Na3VB6O13 (space group P2_12_12_1)
functional: BLYP
remark: it relaxed far from the starting structure
lattice constant a: 7.820 Å
lattice constant b: 10.448 Å
lattice constant c: 13.049 Å
measured: a = 7.736, b = 10.188, c = 12.57 Å (273 K, diffraction, on the paper's own axes)

kagome CsTi3Bi5
functional: LDA
lattice constant a: 5.676 Å
lattice constant c: 9.193 Å

Ru2VSi (space group Fm-3m)
functional: r2SCAN0
lattice constant a: 5.867 Å

cotunnite (PbCl2) (space group Pnma)
functional: vdW-DF-cx
lattice constant a: 7.527 Å
lattice constant b: 4.505 Å
lattice constant c: 9.049 Å
measured: a = 7.605 Å (compiled crystal data, on the paper's own axes)

Ba6Al4(B6O13)(B6O14)(BO3)2 (space group P-1)
functional: HSE06
lattice constant a: 7.039 Å
lattice constant b: 13.978 Å
lattice constant c: 14.745 Å
cell angle α: 86.86 degrees
cell angle β: 88.96 degrees
cell angle γ: 83.88 degrees

alpha-cadmium phosphide (space group P4_2/nmc)
functional: BLYP
lattice constant a: 9.074 Å
lattice constant c: 12.841 Å
measured: a = 8.74, c = 12.28 Å (D5_9)

C54 titanium disilicide
functional: rVV10
lattice constant a: 4.818 Å
lattice constant b: 8.296 Å
lattice constant c: 8.578 Å
measured: a = 4.8, b = 8.268, c = 8.552 Å (diffraction, on the paper's own axes)

Ba2GdInSe5 (space group Cmc2_1)
functional: LAK
lattice constant a: 4.358 Å
lattice constant b: 19.361 Å
lattice constant c: 13.630 Å
measured: a = 4.269, b = 18.79, c = 13.269 Å (153 K, diffraction, on the paper's own axes)

antifluorite potassium selenide (space group Fm-3m)
functional: HSE06+D3
lattice constant a: 7.506 Å
measured: a = 7.676 Å (diffraction)

Pb2O3 (lead sesquioxide) (space group P2_1/c)
functional: PBE+D3
lattice constant a: 7.622 Å
lattice constant b: 5.709 Å
lattice constant c: 7.867 Å
cell angle β: 112.87 degrees

Mo5Ge3 (space group P6_3/mcm)
functional: HSE06
lattice constant a: 7.409 Å
lattice constant c: 5.082 Å

cubic barium titanium oxide
functional: PBE
lattice constant a: 4.019 Å
measured: a = 4.006 Å (diffraction)

ZnBr2 (space group I41/acd)
functional: HSEsol
lattice constant a: 11.985 Å
lattice constant c: 21.205 Å
measured: a = 11.389, c = 21.773 Å (diffraction)

GdPt2 (space group Fd-3m)
functional: r2SCAN
lattice constant a: 7.676 Å
measured: a = 7.637 Å (MgCu2 type)

magnesite (magnesium carbonate) (space group R-3c)
functional: MS2
lattice constant a: 4.631 Å
lattice constant c: 14.939 Å
measured: a = 4.633, c = 15.016 Å (magnesite)

ZnMoO4 (zinc molybdate) (space group P-1)
functional: PBE
lattice constant a: 7.065 Å
lattice constant b: 8.497 Å
lattice constant c: 10.004 Å
cell angle α: 99.02 degrees
cell angle β: 106.27 degrees
cell angle γ: 102.16 degrees

NaYTe4O10 (space group P42/nbc)
functional: vdW-DF2
lattice constant a: 9.123 Å
lattice constant c: 14.050 Å
measured: a = 8.934, c = 13.485 Å (298 K, diffraction)

D8m pentamolybdenum trisilicide
functional: vdW-DF-cx
lattice constant a: 9.632 Å
lattice constant c: 4.881 Å
measured: a = 9.62, c = 4.9 Å (W5Si3 type)

defect chalcopyrite CdGa2S4 (space group I-4)
functional: PBE
lattice constant a: 5.644 Å
lattice constant c: 10.367 Å
measured: a = 5.577, c = 10.08 Å (thiogallate)

hexagonal Sc3In
functional: BLYP
lattice constant a: 6.464 Å
lattice constant c: 5.285 Å
measured: a = 6.421, c = 5.183 Å (D0_19)

pyrite-type manganese ditelluride (space group Pa-3)
functional: HSE06
lattice constant a: 6.986 Å
measured: a = 6.94 Å (cP12)

InSb2Se4Br (space group C2/m)
functional: MS2
lattice constant a: 21.160 Å
lattice constant b: 4.010 Å
lattice constant c: 12.164 Å
cell angle β: 119.86 degrees
measured: a = 20.772, b = 4.002, c = 11.939 Å (293 K, X-ray diffraction, on the paper's own axes)

Tl6SeI4 (thallium selenoiodide) (space group P4/mnc)
functional: PBE0
lattice constant a: 9.448 Å
lattice constant c: 10.011 Å
measured: a = 9.18, c = 9.68 Å

B2 ScRh (space group Pm-3m)
functional: LDA
lattice constant a: 3.153 Å
measured: a = 3.206 Å (experimental lattice constant quoted from earlier work)